We ran DFT-HSE06 on VNO (I4₁md, #109) (same cell size and shape as NbNO) and found that its calculated E_g is 1.52 eV. When ZrPtSe₂Te₂ (P3m1, #156) (-0.75% axial strain in the [11-20] direction) is calculated with HSE06+D3(BJ), the calculated E_g is 0.00 eV. When ZnGa₂GeN₄ (I-42m, #121) (+4.5% biaxial (001) strain at constant perpendicular cell length) is calculated with DFT-r2SCAN, the calculated E_g is 1.42 eV. As measured, unstrained ZnGa2GeN4 (alloy, P63mc) has a band gap of 3.02 eV. When ScIn₂N₃ (Cmc2₁, #36) is calculated with DD-r²SCANH, the calculated E_g is 2.07 eV. We ran DFT-HSE06 on Pb₆CdSTe₆ (R3m, #160) ((0001) plane strained biaxially by -0.75%) and found that its calculated E_g is 0.88 eV. We ran HSE06+D3(BJ) on In₄Bi₃SbS₄ (P1, #1) (remark: doubtful: it relaxed to a cell whose proportions differ from the given one's by over 8%) and found that its calculated E_g is 1.00 eV. When ZrPdSn (F-43m, #216) ((111) plane strained biaxially by +2%) is calculated with SCAN0, the calculated E_g is 1.26 eV. When omega-phase titanium (+2.4% strain along the [1-100] axis, no transverse cell relaxation) is calculated with DFT-PBEsol, the calculated E_g is 0.00 eV. In the lab, unstrained Ti (P63/mmc) shows a band gap of 0 eV (a metal, no gap).